Simulation summary

We ran LAK on ordered Hf1.5Zr0.5N (Amm2) and found that its density of states within about 0.4 eV of the Fermi level is 0.381 states/eV per atom. When Cl4CuZn (P-4m2) is calculated with PBE+D3(BJ) (remark: doubtful), the density of states within about 0.4 eV of the Fermi level is 0.527 states/eV per atom and the spin polarisation near the Fermi level is -43.41 %. When C2Ti3W (Ima2) is calculated with r²SCAN+SOC, the density of states within about 0.4 eV of the Fermi level is 0.624 states/eV per atom. We ran revTPSS on Cr_Fe in FeNiV6 (Pm-3) (1 in 4) and found that its density of states within about 0.4 eV of the Fermi level is 1.034 states/eV per atom. We ran r2SCAN on MgZn2-type Os2Sc and found that its density of states within about 0.4 eV of the Fermi level is 0.838 states/eV per atom. When Sb_Si in Ni3Si (P4/mmm) (under +2% of biaxial strain in the (001) plane, 25% Sb) is calculated with MS2 (remark: doubtful: the average over energy may be far from the value at the Fermi level itself, and can even change the other way), the density of states within about 0.4 eV of the Fermi level is 0.589 states/eV per atom. When a neutral Ge-on-Si antisite (site 3 of 3) in Si5C3Ge2 (Cm) (30-atom cell) is calculated with vdW-DF-C09, the density of states within about 0.4 eV of the Fermi level is 0.154 states/eV per atom. When ordered Hf0.2Ti0.8Se2 (P-3m1) is calculated with PBE+D3(BJ), the density of states within about 0.4 eV of the Fermi level is 0.296 states/eV per atom. When Ge3Pb (P-4m2) is calculated with r2SCAN, the density of states within about 0.4 eV of the Fermi level is 0.116 states/eV per atom. When Fe3Cu (Pm-3m) is calculated with r2SCAN, the density of states within about 0.4 eV of the Fermi level is 0.771 states/eV per atom, the spin polarisation near the Fermi level is -63.34 % and the largest spin moment on one atom is 2.718 μB. When PaPt3 (P63/mmc) is calculated with r2SCAN, the density of states within about 0.4 eV of the Fermi level is 0.514 states/eV per atom. We ran PBEsol on As_N in CNTi2 (I4_1/amd) (1 in 8) and found that its density of states within about 0.4 eV of the Fermi level is 0.320 states/eV per atom. When Bi substituting for Sn (site 2 of 6) in AuCuSn2 (P3m1) (5.56% Bi) is calculated with PBEsol, the density of states within about 0.4 eV of the Fermi level is 0.333 states/eV per atom. We ran PW91 on a neutral N interstitial in TiAl (P-6m2) (36-atom cell) and found that its density of states within about 0.4 eV of the Fermi level is 0.996 states/eV per atom. When neutral V_Sn in CHf2Sn MAX phase (32-atom cell) is calculated with PBEsol, the density of states within about 0.4 eV of the Fermi level is 0.419 states/eV per atom. We ran r2SCAN on CaGeSi (Cm) (remark: doubtful) and found that its density of states within about 0.4 eV of the Fermi level is 0.144 states/eV per atom. When In_Ag in AgCu2 (P-3m1) (1 in 9) is calculated with PBEsol (remark: doubtful), the density of states within about 0.4 eV of the Fermi level is 0.317 states/eV per atom. We ran WC on Ag2Cr3S6Te (P-62m) and found that its density of states within about 0.4 eV of the Fermi level is 0.482 states/eV per atom, its spin polarisation near the Fermi level is 69.09 % and its largest spin moment on one atom is 0.666 μB. We ran AM05 on CrN (I4/mmm) (remark: doubtful) and found that its density of states within about 0.4 eV of the Fermi level is 0.684 states/eV per atom. We ran MS2 on P_S (site 2 of 3) in GeS3SeZr (P3m1) (16.7% P) and found that its density of states within about 0.4 eV of the Fermi level is 0.242 states/eV per atom. When TiNb3Li4 (R-3m) (under -1% of biaxial strain in the (111) plane) is calculated with LDA, the density of states within about 0.4 eV of the Fermi level is 0.651 states/eV per atom. We ran PBE+D3(BJ) on GaLi2SbZn2 (Pm) and found that its density of states within about 0.4 eV of the Fermi level is 0.185 states/eV per atom. We ran optB88-vdW on W substituting for Ta in HfTaC2 (R-3m) (14.3% W) and found that its density of states within about 0.4 eV of the Fermi level is 0.286 states/eV per atom. We ran PBE on AlB2Fe2 MAB phase and found that its density of states within about 0.4 eV of the Fermi level is 0.423 states/eV per atom, its spin polarisation near the Fermi level is -3.27 % and its largest spin moment on one atom is 1.352 μB. When it is measured, the ordered moment is 1.3 μB (for Fe, 8 K, neutron powder diffraction).